1. GeSe in #166: r²SCAN+rVV10 enthalpy of formation -0.24 eV atom⁻¹ [experiment: GeSe (Pnma): formation enthalpy = -50.3 kJ/mol, or -0.26066 eV/atom (298.15 K)]
2. ZnNdAsO in #129: r²SCAN enthalpy of formation -2.00 eV atom⁻¹
3. NaB(OH)4 in P21/c: r²SCAN+rVV10 enthalpy of formation -1.65 eV atom⁻¹ [experiment: NaB(OH)4 (P-1): formation enthalpy = -378 kcal/mol (298 K)]
4. WMoSe4 in P-6m2: r²SCAN+rVV10 enthalpy of formation -0.68 eV atom⁻¹
5. CdTe in #181: r²SCAN+rVV10 enthalpy of formation -0.45 eV atom⁻¹ [experiment: CdTe (F-43m): formation enthalpy = -24.3 kcal/mol (298 K)]
6. ScCoSr3O6 in #167: r²SCAN+U enthalpy of formation -2.94 eV atom⁻¹
7. FeBaN2 in #64: r²SCAN enthalpy of formation -0.58 eV atom⁻¹
8. ZnTi4N3 in P63/mmc: r²SCAN enthalpy of formation -1.55 eV atom⁻¹
9. MgSr2P2 in #36: r²SCAN+rVV10 enthalpy of formation -1.24 eV atom⁻¹
10. Ag3Fe(AsO4)2 in C2/m: r²SCAN+U enthalpy of formation -1.13 eV atom⁻¹
11. PdHg2F8 in #12: r²SCAN enthalpy of formation -1.55 eV atom⁻¹
12. scheelite-type HfSiO4 in #88: r²SCAN enthalpy of formation -3.38 eV atom⁻¹ [experiment: HfSiO4 (I41/amd): formation enthalpy = -2050 kJ/mol (powder, 298 K, drop solution calorimetry)]
13. Ag2SiS3 in #9: r²SCAN enthalpy of formation -0.46 eV atom⁻¹
14. PdIrF6 in R-3: r²SCAN enthalpy of formation -1.59 eV atom⁻¹
15. FeGeO3 clinopyroxene in C2/c: r²SCAN+U enthalpy of formation -1.77 eV atom⁻¹
16. W2VSe2S4 in #156: r²SCAN+rVV10 enthalpy of formation -0.87 eV atom⁻¹
17. CdS in #160: r²SCAN+rVV10 enthalpy of formation -0.79 eV atom⁻¹ [experiment: CdS (ZnS type): formation enthalpy = -162 kJ/mol]
18. Cr3AgO8 in #12: r²SCAN+U enthalpy of formation -1.65 eV atom⁻¹
19. cubic CdCsCl3: r²SCAN+rVV10 enthalpy of formation -1.86 eV atom⁻¹ [experiment: CdCsCl3 (6-layer polytype, P63/mmc): formation enthalpy = -873 kJ/mol (powder, 298.1 K, solution calorimetry)]
20. Ti3Na2O7 in #11: r²SCAN enthalpy of formation -3.02 eV atom⁻¹ [experiment: formation enthalpy = -3479.8 kJ/mol, or -3.0055 eV/atom (monoclinic, 298.15 K)]
21. Ba2Lu2O5 in Ima2: r²SCAN enthalpy of formation -3.37 eV atom⁻¹
22. Nb2Ba4O9 in #164: r²SCAN enthalpy of formation -3.12 eV atom⁻¹
23. IrY2O6 in #136: r²SCAN enthalpy of formation -2.43 eV atom⁻¹
24. double perovskite NbYBa2O6: r²SCAN enthalpy of formation -3.40 eV atom⁻¹